Computed values

[r²SCAN] Ca5Pd2 (C2/c): density = 3.26 g/cc, decomposition energy ΔEd (compound minus competing phases) = -4 meV/atom, energy of cohesion = 3.14 eV atom⁻¹, DOS(EF) = 0.57 per eV per atom
[r2SCAN+rVV10] Li2TlZn4AlS8 (P-42m): ΔEf = -1.03 eV atom⁻¹
[r²SCAN] Ba3AcAl8 (Pmma): atomic volume = 27.0 Å³ per atom
[PBEsol] NaSr2Si2PN6 (P21/c): weighted surface energy γ̄ (Wulff shape) = 0.61 J m⁻², dominant facet family's share of the equilibrium crystal shape (ECS) area = 72 %, flatness of the Wulff polyhedron = 5.22, crystal elongation from the Wulff construction = 1.01, Wulff crystal sphericity = 0.60, formation energy of a 5-nanometer particle = -0.978 eV atom⁻¹
[r²SCAN] TiVSb4(211) (P4/mcc): γ_surf = 0.74 J m⁻²
[r²SCAN] ScTaFe4 (P-6m2): atomic volume = 14.0 Å³ per atom
[HSE06+D3] LaCu3S3 (Pnma): net spin moment = 0.00 μ_B/atom
[r2SCAN+rVV10] GaAsO4 (C2221): energy of the next band above the CBM at the same k-point, relative to the CBM = 2.80 eV, minimum energy spacing between the highest and second-highest valence bands near the band edge = 0.00 eV, smallest principal effective mass of holes = 3.47 m_e, largest principal effective mass of holes = 9.21 m_e, energy separation between the VBM and the opposite-spin valence band edge = 0.00 eV, energy separation between the highest and second-highest valence bands at the VBM k-point = 0.38 eV
[r2SCAN+U] Li3Cr2(AsO4)3 (Ia-3d): calculated smallest direct gap = 3.46 eV, calculated E_gap with SO coupling = 3.36 eV
[r²SCAN] Ba5Nb5O14 (P2/m): net spin moment = 0.00 μ_B/atom
[r2SCAN+rVV10] CuAu-ordered Ga2SbAs (P-4m2): atomic volume = 25.4 Å³ per atom
[r²SCAN] InSn4Te2 (R-3m): net spin moment = 0.00 μ_B/atom
[PBEsol] Tm4GaTe3 (P2/c): incompressibility = 65 GPa
[a Pourbaix diagram (r2SCAN, with tabulated energies of ions and oxides)] Ba4Sr5Mn8TiO27 (R3m), pH: 7: Pourbaix decomposition energy at pH 7 and 1.23 V = 0.20 eV atom⁻¹, mole fraction of constituent elements other than O and H leached or evolved as gas at 1.23 V, pH 7 = 44 %, PBR based on oxygen-containing solid products (pH 7, 1.23 V) = 0.5
[RPBE] Co7Ge2Si16(0001) (R-3m), slab: large: RPBE adsorption energy of H = -0.30 eV, RPBE adsorption energy of S = -0.31 eV, ΔE_H* − ΔE_S* (RPBE) = 0.01 eV
[r²SCAN] Fe3(BO3)2 (Pnnm): atomic volume = 9.8 Å³ per atom
[r²SCAN] Ca3La3RuPd5Sn3 (Amm2): incompressibility = 71 GPa
[r²SCAN] TiRu4Ga5 (Cmmm), (100) surface: γ_surf = 1.06 J m⁻²
[r²SCAN] Mg6Ti9N16 (C2/m): net spin moment = 0.00 μ_B/atom
[RPA, on RPBE's structures] V4Pd2C3 (P-3m1), (0001) surface, sites: 2: ΔE_ads of CO at the RPA level = -0.62 eV
[r²SCAN] Rb2ZnI4(011) (P21/m): γ_surf = 0.07 J m⁻²
[r²SCAN] CsSc3O5 (Amm2): net spin moment = 0.00 μ_B/atom
[the study of a defect (r2SCAN+rVV10, against HSE06's band edges)] Mg3Al4As6S8Cl2 (P-3m1), P on S's site: E_f(defect) at EF = (EV + EC)/2 for the most favorable chemical potentials = 0.46 eV
[r²SCAN] La3Ge2(10-11) (R-3): γ_surf = 0.79 J m⁻²